Computed values

formula & symmetry & case & lab value & theory & result \\
\hline
NaSiBO4 & I-4 & - & - & r2SCAN+rVV10 & E$_{f}$ -2.75 eV atom⁻¹ \\
Mg$_{2}$Si (magnesium silicide) & Fm-3m & (110) surface plane & - & r²SCAN & surface formation energy 0.86 J m⁻² \\
MgGeO3 & Pnma & - & MgGeO3 (ilmenite, R-3): density = 4.97 g/cm³ & r2SCAN+rVV10 & density 4.50 g/cc; E$_{compound}$ − E$_{competing}$ phases 13 meV per atom; cohesion energy 5.28 eV atom⁻¹ \\
Nd$_{3}$Ac$_{5}$O$_{12}$ & P3m1 & - & - & r²SCAN & density 8.45 g/cc; E$_{compound}$ − E$_{competing}$ phases 17 meV per atom \\
LaAlBr$_{6}$ & P-1 & - & - & an estimate of Ce³⁺'s light (PBEsol ΔSCF and a learned potential's force constants, scaled to measurement) & est. Ce(III) 5d-to-4f transition energy in emission 3.40 eV \\
CaY$_{2}$O$_{4}$ & Pnma & O vacancy & - & the study of a defect (r2SCAN, against HSE06's band edges) & O vacancy formation energy under O-poor conditions with the Fermi level at mid-gap -1.78 eV \\
HfNiH$_{3}$ (021) & Cmcm & - & - & RPBE & RPBE E$_{ad}$(CO) -1.05 eV \\
alpha-calcium silicon nitride & - & - & optical gap = 4.5 eV (at an unstated temperature, by diffuse reflectance) & HSE06 & theoretical lowest direct bandgap 4.90 eV \\